First-principles data

At the r²SCAN's bands fitted to HSE06's (with spin-orbit coupling) level, tetragonal Hf₃Co₂Cu₂Sb₄ (P4̄m2, No. 115) (temperature: 300, bands: hse06, carriers: electrons, doping: 19) shows an electronic band gap used (HSE06 hybrid functional, spin-orbit effects included) of 0.41 eV.
At the HSE06 hybrid DFT level, monoclinic Cs₂SnTe₃ (C2/m, No. 12) shows a computed min. direct gap of 1.83 eV, a computed band gap including spin-orbit coupling of 1.61 eV, a crystallographic density Dx of 4.19 g/cc and an energy above the convex hull of competing phases of -10 meV atom⁻¹.
According to r²SCAN with spin-orbit coupling, tetragonal zinc germanium arsenide (P4̄2c, No. 112) has a signed inversion gap at the r2SCAN level (positive if normal, negative if inverted) of 0.09 eV.
At the r2SCAN meta-GGA level, hexagonal GdNb₃O₆ (P6₃22, No. 182) shows an E_f of -2.96 eV per atom.
At the r2SCAN meta-GGA level, hexagonal VCoSi (P6̄2m, No. 189) shows a crystallographic density Dx of 6.40 g/cc, an energy above the convex hull of competing phases of 53 meV atom⁻¹, a crystal binding energy relative to isolated atoms of 5.19 eV per atom and a DOS at EF of 0.78 per eV per atom.
According to r2SCAN meta-GGA, VRuRh6Ir (Cmmm) has a B0 of 292 GPa.
According to MPB, on r²SCAN with the gap of HSE06, calcite-type GaBO3 (R-3c) has a shortest wavelength with anomalous dispersion in a waveguide of 511 nm.
At the r2SCAN meta-GGA level, the hexagonal Sc₄SiB₄S(112̄0) surface (P6̄m2, No. 187) shows a surface energy γ of 1.63 J m⁻².
According to phonons alone in PBEsol, with the spins held in order, at 300 K, orthorhombic Mn₂FeB₄ (Immm, No. 71) has a resistivity due to electron-phonon scattering at room temperature of 69.37 micro-ohm cm and an electronic mean free path ℓ (300 K, phonon scattering only) of 1.7 nm.
At the r2SCAN meta-GGA level, triclinic Li₄Ta₂O₇ (P1̄, No. 2) shows a crystallographic density Dx of 6.23 g/cc, an energy above the convex hull of competing phases of 30 meV atom⁻¹ and a crystal binding energy relative to isolated atoms of 6.01 eV per atom.
According to HSE06 hybrid DFT, cubic LiZrPtGa (F4̄3m, No. 216) has a computed energy gap of 1.82 eV.
At the r2SCAN meta-GGA level, cubic Lu₂MgO₄ (Fd3̄m, No. 227) shows an E_f of -3.47 eV per atom.
At the HSE06 hybrid DFT level, orthorhombic Cs₂Te₃ (Cmc2₁, No. 36) shows a V/N of 47.5 A^3/atom.
At the r²SCAN, from the Fermi surface level, trigonal MgGa₅N₆ (P31m, No. 157) shows a ⟨ħω_p⟩ of 2.21 eV.
At the r2SCAN meta-GGA level, orthorhombic TiRuO₄ (Cmmm, No. 65) shows a maximum local moment m_max of 1.05 μB, a μ0M of 0.00 T and an E(lowest non-FM order) − E(FM) of -84 meV per magnetic atom.
According to r2SCAN meta-GGA, Cu3NiO6 (Cmmm) (remark: the magnetic order is undecided) has a maximum local moment m_max of 0.95 μB, a μ0M of 0.26 T, a modulus of the electron spin polarization P(EF) of 7 % and an E(lowest non-FM order) − E(FM) of -2 meV per magnetic atom.
At the r2SCAN meta-GGA level, ZnGe4Te5 (P3m1) shows a clamped-ion permittivity ε∞ computed with the r2SCAN functional of 26.16.
At the r2SCAN meta-GGA level, the cubic Lu₃Ga₂Al₃O₁₂(100) surface (Ia3̄d, No. 230) shows a surface energy γ of 1.74 J m⁻².
According to r²SCAN+rVV10, tetragonal Ta₈WOsSb₂ (P4̄m2, No. 115) has a B0 of 226 GPa.
According to r²SCAN+rVV10, orthorhombic ZnSnO₂ (Pmn2₁, No. 31) has a computed min. direct gap of 2.46 eV.
At the Boltzmann equation in PET-MAD, on a structure that the potential relaxed and DFT didn't level, tetragonal K₂Mg₄GeAs₂ (I4/mmm, No. 139) (temperature: 300) shows an isotropic average of the lattice thermal conductivity κl at room temperature from MLP-based BTE calculations of 4.42 W m⁻¹ K⁻¹, a κph at room temperature along the most thermally conductive direction, from the BTE using a machine learning potential (MLP) of 5.80 W m⁻¹ K⁻¹, a lowest directional lattice thermal conductivity at room temperature from the Boltzmann transport equation with a machine-learning interatomic potential of 1.64 W m⁻¹ K⁻¹, a κL anisotropy (max/min) at room temperature from the phonon BTE with an ML potential of 3.54, a κL,avg (300 K, isotopically pure, BTE, MLIP) of 4.52 W m⁻¹ K⁻¹ and an avg. phonon linewidth/frequency (300 K, BTE, ML potential) of 1.43 %.
At the r2SCAN meta-GGA level, hexagonal pentavanadium trisilicide shows a V/N of 13.1 A^3/atom. Measurements on V5Si3 (I4/mcm) find a volume of 13.21 Å³/atom (diffraction).
At the r2SCAN meta-GGA level, Ag3In8Ga (I4/mmm) shows a ⟨ε2^inter⟩ (λ = 800–2500 nm) of 50.7, a mean absorption cross section per unit volume of a small sphere in water at wavelengths from 700 to 1350 nm of 2.4 μm² per μm³ and a mean absorption cross section per unit volume of a small sphere in water at wavelengths from 400 to 700 nm of 7.8 μm² per μm³.
At the G0W0 from r²SCAN level, orthorhombic Mg₂Cu₆Si₃ (Ibam, No. 72) (start: r²SCAN) shows an excited-electron lifetime at 2 eV from one-shot GW of 12.5 fs, an inelastic mean free path (IMFP) of 2 eV electrons from G₀W₀ of 7.2 nm, a hot-hole lifetime at 2 eV (G0W0) of 17.9 fs, a hot-hole inelastic mean free path λh at 2 eV from one-shot GW of 2.9 nm and an inelastic mean free path (IMFP) of 5 eV electrons from G₀W₀ of 1.7 nm.